Computed values

Task: estimate the DFT (PBEsol) result for Al incorporated on the Ge sublattice (site 1 of 3) in Sr₂PdNi₃Ge₄ (space group C222, orthorhombic) (1 in 12).
Answer: a 5.933 Å, b lattice parameter 5.938 Å, length of lattice vector c 9.878 Å, mean dopant–neighbour distance over the 4 closest atoms 2.454 Å and change in average atomic volume 0.054 %

Q: What does DFT (r2SCAN) give for In incorporated on the Hg sublattice (site 2 of 3) in CdHg₃Te₄ (space group R3m, rhombohedral) (1 in 12)?
A: The a is 4.686 Å, the length of lattice vector c is 45.21 Å, the mean dopant–neighbour distance over the 4 closest atoms is 2.858 Å and the change in average atomic volume is 1.024 %.

Q: What does DFT (r2SCAN) give for Sc incorporated on the Zr sublattice in ZrSn₂O₆ (space group P3̄1m, trigonal) (1 in 6)?
A: The a is 5.280 Å, the length of lattice vector c is 4.557 Å, the mean dopant–neighbour distance over the 6 closest atoms is 2.152 Å and the change in average atomic volume is 0.029 %.

Q: What does DFT (r2SCAN) give for Y substituting for Ag in alpha′-Ag3In (space group Pm-3m) (1 in 24)?
A: The a is 4.221 Å, the mean dopant–neighbour distance over the 12 closest atoms is 3.073 Å and the change in average atomic volume is 2.622 %.

Task: estimate the DFT (r2SCAN) result for Li substituting for Au (site 1 of 2) in Au3Ag (space group I4/mmm) (1 in 24).
Answer: a 4.099 Å, length of lattice vector c 8.262 Å, mean dopant–neighbour distance over the 12 closest atoms 2.871 Å and change in average atomic volume -0.685 %

Q: What does DFT (r2SCAN) give for NiAuSn₄ (space group P4/mmm, tetragonal)?
A: The a is 4.532 Å and the length of lattice vector c is 6.635 Å.

Task: estimate the DFT (r2SCAN) result for vanadium incorporated on the Ta sublattice (next to 12 Co) in Ta₃RhCo₈ (space group P2/m, monoclinic) (1 in 6).
Answer: a 5.119 Å, b lattice parameter 3.613 Å, length of lattice vector c 8.078 Å, mean dopant–neighbour distance over the 12 closest atoms 2.498 Å and change in average atomic volume -1.471 %

Task: estimate the DFT (PBEsol) result for La incorporated on the Sr sublattice in Sr₂Au₄AlSn₃ (space group P4̄m2, tetragonal) (1 in 6).
Answer: a 4.545 Å, length of lattice vector c 11.30 Å, mean dopant–neighbour distance over the 16 closest atoms 3.540 Å and change in average atomic volume -0.588 %

Q: What does DFT (r2SCAN) give for In substituting for Ga in Mg5GaSn (space group P4/mmm) (1 in 8)?
A: The a is 4.661 Å, the length of lattice vector c is 7.168 Å, the mean dopant–neighbour distance over the 8 closest atoms is 2.864 Å and the change in average atomic volume is 0.993 %.

Task: estimate the DFT (r2SCAN) result for monoclinic WP₂.
Answer: a 8.485 Å, b lattice parameter 3.191 Å and length of lattice vector c 7.471 Å
In experiments on WP2 (C2/m), a = 8.49, b = 3.162, c = 7.456 Å (alpha, monoclinic OsGe2-type, single crystal, single-crystal X-ray diffraction, on the paper's own axes).

Task: estimate the DFT (r2SCAN) result for Pb incorporated on the In sublattice in Ba₃InO (space group R3̄m, rhombohedral) (1 in 7).
Answer: a 7.780 Å, length of lattice vector c 9.536 Å, mean dopant–neighbour distance over the 12 closest atoms 3.880 Å and change in average atomic volume -0.065 %

Q: What does DFT (r2SCAN) give for P substituting for S (site 1 of 3) in BeLa3AlS7 (space group P63) (1 in 28)?
A: The a is 10.20 Å, the length of lattice vector c is 6.011 Å, the mean distance between the dopant and the closest atom is 2.118 Å and the change in average atomic volume is 0.367 %.

Q: What does DFT (r2SCAN) give for Cs₂AuBr₇ (space group I4/mmm, tetragonal)?
A: The a is 8.112 Å and the length of lattice vector c is 11.46 Å.

Task: estimate the DFT (r2SCAN) result for MgY₄Zn₂Al (space group R3̄m, rhombohedral).
Answer: a 5.142 Å, length of lattice vector c 25.29 Å, calculated density 4.626 g/cm3, mean nearest-neighbour distance 3.094 Å and minimum interatomic distance 3.062 Å

Q: What does DFT (PBEsol) give for NiCo₂Pt (space group P3m1, trigonal)?
A: The a is 2.593 Å, the length of lattice vector c is 8.179 Å, the calculated density is 12.96 g/cm3, the mean nearest-neighbour distance is 2.459 Å and the mean bond length at the Pt site for 12-fold coordination is 2.623 Å.

Task: estimate the DFT (r2SCAN) result for W incorporated on the Sc sublattice in Sc₄TiN₄ (space group I4/m, tetragonal) (1 in 16).
Answer: a 6.982 Å, length of lattice vector c 4.480 Å, mean dopant–neighbour distance over the 5 closest atoms 2.218 Å and change in average atomic volume -1.366 %

Task: estimate the r²SCAN+rVV10 result for Sb incorporated on the Sn sublattice (site 2 of 3) in Sn₅Te₇ (space group P3̄m1, trigonal) (1 in 15).
Answer: a 4.273 Å, length of lattice vector c 24.15 Å, mean dopant–neighbour distance over the 6 closest atoms 3.094 Å and change in average atomic volume 0.252 %

Task: estimate the r²SCAN+D3(BJ) result for Se incorporated on the Br sublattice in α-BeBr₂ (12.5% Se).
Answer: a 5.293 Å, b lattice parameter 10.67 Å, length of lattice vector c 5.504 Å, mean dopant–neighbour distance over the 2 closest atoms 2.200 Å and change in average atomic volume -1.927 %

Task: estimate the hybrid DFT (HSE06) result for Ge incorporated on the As sublattice in BaTiAs₂O₈ (space group C2/m, monoclinic) (1 in 8).
Answer: a 8.549 Å, b lattice parameter 5.456 Å, length of lattice vector c 7.782 Å, mean dopant–neighbour distance over the 4 closest atoms 1.748 Å and change in average atomic volume 0.600 %

Q: What does DFT (r2SCAN) give for Mn substituting for Ge in In2Ge2O7 (space group Fd-3m) (1 in 8)?
A: The a is 9.736 Å, the mean dopant–neighbour distance over the 6 closest atoms is 1.886 Å and the change in average atomic volume is -0.056 %.

Task: estimate the DFT (r2SCAN) result for Au₂CuZn₄ (space group R3̄m, rhombohedral).
Answer: a 4.315 Å and length of lattice vector c 20.52 Å

Q: What does DFT (r2SCAN) give for Ag₂CuAsS₄ (space group I4̄, tetragonal)?
A: The a is 5.696 Å and the length of lattice vector c is 10.34 Å.

Task: estimate the DFT (r2SCAN) result for WAlO₄ (space group I4₁/a, tetragonal).
Answer: a 9.104 Å, length of lattice vector c 5.875 Å, calculated density 7.497 g/cm3, mean nearest-neighbour distance 1.915 Å and mean bond length at the Al site for 6-fold coordination 1.926 Å
In the lab, WAlO4 (C2/m) shows a density of 7.69 g/cm³ (single crystal).

Q: What does DFT (r2SCAN) give for Ag2Au6Sn (space group Immm) (remark: doubtful: the k-mesh, or the interpolation on it, may be too coarse)?
A: The a is 4.042 Å, the b lattice parameter is 8.913 Å and the length of lattice vector c is 9.039 Å.

Task: estimate the DFT (r2SCAN) result for Ag substituting for Au in AuCu2 (space group I4/mmm) (20% Ag).
Answer: a 3.040 Å, length of lattice vector c 8.755 Å, mean dopant–neighbour distance over the 14 closest atoms 2.791 Å and change in average atomic volume -0.359 %

Q: What does DFT (r2SCAN) give for Pt incorporated on the Ir sublattice in MgScIrNi (space group F4̄3m, cubic) (1 in 8)?
A: The a is 6.252 Å, the mean dopant–neighbour distance over the 8 closest atoms is 2.727 Å and the change in average atomic volume is 0.418 %.

Task: estimate the DFT (r2SCAN) result for Sn incorporated on the Sb sublattice (site 2 of 3) in In₅As₂Sb₃ (space group Cm, monoclinic) (1 in 9).
Answer: a 14.96 Å, b lattice parameter 4.492 Å, length of lattice vector c 11.04 Å, mean dopant–neighbour distance over the 4 closest atoms 2.779 Å and change in average atomic volume -0.488 %

Q: What does DFT (r2SCAN) give for TiMnFeAl (space group F-43m) (remark: doubtful)?
A: The a is 6.041 Å, the calculated density is 5.593 g/cm3, the mean nearest-neighbour distance is 2.616 Å and the mean bond length at the Fe site for 8-fold coordination is 2.616 Å.

Task: estimate the DFT (r2SCAN) result for Pt₄InP (space group P4/mmm, tetragonal).
Answer: a 3.890 Å and length of lattice vector c 6.930 Å

Task: estimate the DFT (r2SCAN) result for Ga substituting for Zn (next to 4 Hf, 4 Y and 3 Zn) in Y2Hf3Zn2 (space group R3m) (1 in 8).
Answer: a 4.967 Å, length of lattice vector c 22.01 Å, mean dopant–neighbour distance over the 11 closest atoms 3.116 Å and change in average atomic volume 0.118 %

Q: What does hybrid DFT (HSE06) give for As incorporated on the Mg sublattice in calcium titanate-type MgAl₂O₄ (1 in 6)?
A: The a is 2.793 Å, the b lattice parameter is 9.219 Å, the length of lattice vector c is 9.507 Å, the mean dopant–neighbour distance over the 6 closest atoms is 2.294 Å and the change in average atomic volume is 3.017 %.

Task: estimate the DFT (r2SCAN) result for CdHg3Se3Te (space group R3m).
Answer: a 8.863 Å and length of lattice vector c 10.88 Å